Calculated properties

* KSmPdO3 (space group C2/m): HSE06 volume per atom 15.3 Å^3/atom; vs measured: volume 15.23 Å³/atom (294 K, diffraction)
* RbNa2HoBr6 (space group C2): r²SCAN+rVV10 volume per atom 36.1 Å^3/atom
* Y4As3 (space group R-3m): r²SCAN+rVV10 volume per atom 26.5 Å^3/atom
* Ti3PtN (space group Cmcm): r2SCAN volume per atom 13.7 Å^3/atom
* RhB (space group P-6m2): r2SCAN volume per atom 10.4 Å^3/atom
* Sc3GaO6 (space group Ia-3): r²SCAN+U volume per atom 11.4 Å^3/atom
* Sr4SnN4 (space group P-1): r²SCAN+rVV10 volume per atom 19.1 Å^3/atom
* Ru3AlSi2 (space group P4/mmm): r2SCAN volume per atom 12.6 Å^3/atom
* SrBiO2Br (space group Cmcm): rev-vdW-DF2 volume per atom 21.1 Å^3/atom; vs measured: volume 20.88 Å³/atom (diffraction)
* CaV5O7 (space group P2_1): r²SCAN+U volume per atom 10.4 Å^3/atom
* Zr4NiSb (space group P4/mcc), no spin: r2SCAN volume per atom 20.8 Å^3/atom
* Li2MgGeS4 (space group I-4): r2SCAN volume per atom 20.9 Å^3/atom
* CuGaSiSe4 (space group I-4): HSE06 volume per atom 23.0 Å^3/atom
* CoMn2O4 (space group I41/amd): r²SCAN+U volume per atom 10.9 Å^3/atom
* La2PtO4 (space group Cmce): r²SCAN+rVV10 volume per atom 15.1 Å^3/atom
* CuGaGeTe4 (space group I-4): r²SCAN+rVV10 volume per atom 29.0 Å^3/atom
* copper aluminum telluride (CuAlTe2) (space group I-42d): r2SCAN volume per atom 27.4 Å^3/atom
* PrZnGa (space group P6_3/mmc): r2SCAN volume per atom 22.4 Å^3/atom
* Dy3Ga5O12 (space group Ia-3d): r2SCAN volume per atom 11.5 Å^3/atom; vs measured: volume 11.65 Å³/atom (300 K, diffraction)
* Sn4S5 (space group I4/m): r²SCAN+rVV10 volume per atom 24.2 Å^3/atom
* ZnInON (space group Pca2_1): r2SCAN volume per atom 13.7 Å^3/atom
* L21 TbCu2In: r2SCAN volume per atom 17.9 Å^3/atom; vs measured: volume 18.10 Å³/atom (diffraction)
* Sr3LaSi8 (space group P-4m2): r2SCAN volume per atom 22.6 Å^3/atom
* Ba3Zn2P4 (space group C2/m): r²SCAN+rVV10 volume per atom 25.5 Å^3/atom
* Ga4SnSb2Te (space group I-4): r2SCAN volume per atom 29.4 Å^3/atom
* Ta4W3Ru (space group Pmmm): r2SCAN volume per atom 16.5 Å^3/atom
* CuZn2InSe4 (space group I-42m): HSE06+D3 volume per atom 22.9 Å^3/atom
* Mg2Ge3O8 (space group P63mc): r²SCAN+U volume per atom 10.3 Å^3/atom
* oP10-chromium tetraboride: r2SCAN volume per atom 7.3 Å^3/atom; vs measured: CrB4 (Immm): volume 7.45 Å³/atom (diffraction)
* NaCrO(AsO4) (space group C2/c): r²SCANh volume per atom 11.3 Å^3/atom
* CaZrTi2O7 (space group P-1): HSE06 volume per atom 11.5 Å^3/atom
* Ba2Ga6O11 (space group Pnnm): PBE0 volume per atom 13.6 Å^3/atom